Simulation summary

At the r2SCAN+rVV10 level, rhombohedral Mg₃Si(BO₃)₂(CO₃)₂ (space group R3̄, rhombohedral) shows an average volume per atom of 8.6 Å³/atom.
At the r2SCAN+rVV10 level, triclinic KPOF₅ (space group P1̄, triclinic) shows an average volume per atom of 12.9 Å³/atom.
According to r2SCAN, hexagonal Ni₃InGa₂ (space group P6/mmm, hexagonal) has an average volume per atom of 14.8 Å³/atom.
At the r2SCAN level, CoAsS (space group Pbca) shows an average volume per atom of 14.5 Å³/atom. Experimentally, CoAsS (Pca21) has a volume of 14.49 Å³/atom (diffraction).
According to r2SCAN, tetragonal Fe₃Co₄ (space group I4/mmm, tetragonal) has an average volume per atom of 11.3 Å³/atom.
According to r2SCAN, RhIrO4 (space group Cmmm) has an average volume per atom of 10.5 Å³/atom.
At the r2SCAN level, tetragonal Na₃MgN (space group P4/nmm, tetragonal) shows an average volume per atom of 22.4 Å³/atom.
At the r2SCAN+rVV10 level, monoclinic AgSn₂Sb₃ (space group Cc, monoclinic) shows an average volume per atom of 33.6 Å³/atom.
At the r2SCAN level, orthorhombic YMg₃Hf₁₂C₄N₁₂ (space group Fmm2, orthorhombic) shows an average volume per atom of 11.8 Å³/atom.
At the r2SCAN level, rhombohedral Ca₃La₃In₂ (space group R3̄m, rhombohedral) shows an average volume per atom of 33.1 Å³/atom.
According to r2SCAN, orthorhombic TbNiSi₂ (space group Cmcm, orthorhombic) has an average volume per atom of 16.2 Å³/atom. As measured, it has a volume of 16.24 Å³/atom (diffraction).
At the r2SCAN+rVV10 level, monoclinic ordered Hf₀.₅Zr₀.₅Cl₄ (space group Cc, monoclinic) shows an average volume per atom of 26.2 Å³/atom.